{"formula": "ordered Ga0.25Al0.75N", "sg": "R3m", "xc": "HSE", "calculated Eg [eV]": 4.17, "observed": "Ga0.25Al0.75N (alloy, wurtzite, P63mc): band gap 5.25 eV (film, 300 K, deep-UV photoluminescence)"}
{"formula": "Ge2Si", "sg": "P-62m", "xc": "HSE", "calculated Eg [eV]": 0.74}
{"formula": "TbPoF", "sg": "P213", "xc": "HSE", "remark": "4f levels left out", "calculated Eg [eV]": 2.92}
{"formula": "Zr2TiN4", "sg": "Pnma", "xc": "r²SCAN", "calculated Eg [eV]": 1.29}